Compound  Space group  Theory  Average volume per atom [A^3/atom]  experimental value
YWN₃ (yttrium tungsten nitride)  #26  DFT (PBEsol)  13  -
SrScCuTe3  Cmcm  DFT (PBEsol)  27  -
CrRu5Al4  P4/mmm  DFT (PBEsol)  13  -
Na3PS4  Pmn21  N12  25  Na3PS4 (P-421c): volume = 21.44 Å³/atom (300 K, diffraction)
intermetallic ScZr₂Zn₃  #123  DFT (r2SCAN)  18  -
Li2MgCoF6  R3  MACE-MPA-0 (machine-learned potential)  11  -
CdCo₂F₆ (cadmium cobalt fluoride)  #162  hybrid DFT (HSE06)  13  -
CaMgN₁₂ (calcium magnesium nitride)  #22  DFT (r2SCAN)  12  -
AgGa₂AsSe₂  #22  WC  24  -
intermetallic W₄Mo₄Cr  #69  DFT (r2SCAN)  15  -
HfTaTi₂Se₈ (hafnium tantalum titanium selenide)  #8  r2SCAN+D3(BJ)  23  -
intermetallic Ba₄Al  #87  HSE12s  53  -
LiTiIrSn  F-43m  DFT (r2SCAN)  15  -
ZrGaSe (zirconium gallium selenide)  #129  DFT (r2SCAN)  19  -
Nb₃VN₅ (niobium vanadium nitride)  #8  DFT (r2SCAN)  11  -
Ti₃Se₅Te  #157  r2SCAN+D3(BJ)  23  -